First-principles data

DFT (r2SCAN) gives Sr3Sc2O5Cl2 (I4/mmm) a formation energy per atom of -3.37 eV atom⁻¹.
DFT (r2SCAN) predicts that Ca3MgTe4 (Pm-3m) has a mean atomic volume of 31.1 Å³ per atom.
r2SCAN+rVV10 gives CaCN2 (calcium carbodiimide) (P6_3/mmc) a net magnetization of 0.00 μ_B/atom.
DFT (r2SCAN) gives Hf2Ti6N7 (Fm-3m) a bulk modulus B of 247 GPa.
r2SCAN+rVV10 gives Mg8Al11Sn8As27 (I-4) a theoretical smallest direct gap of 0.39 eV.
DFT (r2SCAN) gives a Rb2Si4O9(11-22) slab (P6_3/m) (remark: perhaps lowered by a distortion) a surface energy σ of 1.39 J/m².
DFT (r2SCAN) gives antiperovskite Fe3PdN a shear modulus of 51 GPa and a Young modulus of 141 GPa.
DFT (r2SCAN) gives MgCdHfS4 (Imma) a high-frequency dielectric constant ε∞ (r2SCAN) of 6.26.
DFT (r2SCAN) gives YIr(CN)4 (I4/m) a bulk modulus B of 13 GPa.
DFT (r2SCAN) predicts that zircon-type scandium orthovanadate (I4_1/amd) has a shear modulus of 47 GPa and a Young modulus of 129 GPa.
hybrid DFT (HSE06) gives a neutral O vacancy in Li4TaNb3O12 (R3) a ΔM_tot per vacancy of 0.00 μ_B.
G0W0 from r2SCAN gives In2Se3 (R3m) (start: r²SCAN) a minimum direct G0W0 band gap (r2SCAN starting point) of 1.66 eV and an Eg,dir − Eg (G0W0 on r2SCAN) of 0.16 eV. Experimentally, it has a band gap of 1.25 eV (alpha (3R), rhombohedral layered, 300 K, scanning tunnelling spectroscopy).